Calculated properties

We ran PET-OMAD-S (machine-learned potential) on Ti10Ge5Si in Amm2 and found that its bulk modulus is 130 GPa. We ran GFN1-xTB (tight binding) on Ga₂InBAs₄ in P3m1, #156 and found that its bulk modulus is 73 GPa. We ran PET-MAD-S 1.6 (machine-learned potential) on In3GaPSb3 in Pmm2 and found that its bulk modulus is 48 GPa. When Li2Ag4ZnPb in R-3m is calculated with PET-OMat-S (machine-learned potential), the bulk modulus is 58 GPa. When MoW2N3 in P-62c is calculated with PET-MAD-S 1.6 (machine-learned potential), the bulk modulus is 326 GPa. When ordered MgS₀.₈Se₀.₂ in R3m, #160 is calculated with PET-OMat-S (machine-learned potential), the bulk modulus is 52 GPa. We ran DFT (PBE) on Al₃As₂Sb in I4̄m2, #119 and found that its bulk modulus is 60 GPa. We ran DFT (PBE) on Mg₂AsBr in R3m, #160 and found that its bulk modulus is 21 GPa. We ran MACE-MPA-0 (machine-learned potential) on cubic Sn₃Y and found that its bulk modulus is 60 GPa. When HfNbC2 in P4/mmm is calculated with DFT (PBEsol), the bulk modulus is 288 GPa. When Cs3Cl2Br in Immm is calculated with WC, the bulk modulus is 14 GPa. When rock-salt ScN in Fm-3m is calculated with DFT (PBE), the bulk modulus is 199 GPa. In experiments on it, the bulk modulus is 221 GPa (powder, synchrotron XRD in a diamond anvil cell to 53.9 GPa). We ran DFT (PBE) on Hf₃Si₃N₈ in P6̄, #174 and found that its bulk modulus is 159 GPa. We ran DFT (PBEsol) on Na in Im-3m and found that its bulk modulus is 8 GPa. In the lab, it shows a bulk modulus of 6.8 GPa (isothermal). When Zr₆CN₃ in R3, #146 is calculated with DFT (PBE), the bulk modulus is 191 GPa. When Al₅ZrC₆ in C2/m, #12 is calculated with MACE-MPA-0 (machine-learned potential), the bulk modulus is 163 GPa. We ran MACE-MPA-0 (machine-learned potential) on AgMo in Cmmm, #65 and found that its bulk modulus is 183 GPa. When ordered Ta₀.₅Nb₀.₅Bi in Cm, #8 is calculated with PET-OMAD-S (machine-learned potential), the bulk modulus is 117 GPa. When GaAlAg₂Se₄ in I4̄, #82 is calculated with DFT-LDA, the bulk modulus is 67 GPa. When InAlPSb in Pmm2 is calculated with MACE-MPA-0 (machine-learned potential), the bulk modulus is 60 GPa. When AgLi2N in P4/mmm is calculated with PET-OMat-S (machine-learned potential), the bulk modulus is 48 GPa. When ordered RbI₀.₅Br₀.₅ in P4/mmm, #123 is calculated with SevenNet-0 (machine-learned potential), the bulk modulus is 13 GPa. We ran optB88-vdW on rock-salt PbTe in Fm-3m and found that its bulk modulus is 42 GPa. As measured, it has a bulk modulus of 45.6 GPa (rock salt, 0 K, ultrasonic wave velocity in single crystal). We ran PET-OMat-S (machine-learned potential) on InScN2 in P3m1 (on the lattice of InAlN2) and found that its bulk modulus is 229 GPa. We ran vdW-DF-cx on simple cubic elemental bismuth in Pm3̄m, #221 and found that its bulk modulus is 52 GPa. Experimentally, Bi (R-3m) has a bulk modulus of 31.5 GPa (300 K). When ordered Mg₀.₇₅Zn₀.₂₅O in R3̄m, #166 is calculated with PET-OMat-S+D3(BJ) (machine-learned potential), the bulk modulus is 167 GPa. When HfBaO₂S in P4/mmm, #123 (under 3 GPa) is calculated with DFT (PBE), the bulk modulus is 128 GPa. When In₂NP in P3m1, #156 is calculated with MACE-MPA-0 (machine-learned potential), the bulk modulus is 82 GPa. When Co2MoVP4 in P-6m2 is calculated with MACE-MPA-0 (machine-learned potential), the bulk modulus is 206 GPa. We ran MACE-MPA-0 (machine-learned potential) on Ge₃N₂O₃ in Cmc2₁, #36 and found that its bulk modulus is 145 GPa. We ran EAM (force field) on FePd₃ in C2/m, #12 and found that its bulk modulus is 195 GPa. When FePd3 (atomically ordered cubic (Cu3Au type), Pm-3m) is measured, the bulk modulus is 183 GPa (high-pressure powder neutron diffraction). We ran DFT (PBEsol) on Cu (copper) in Fm3̄m, #225 and found that its bulk modulus is 165 GPa. In the lab, it shows a bulk modulus of 140 GPa (fcc).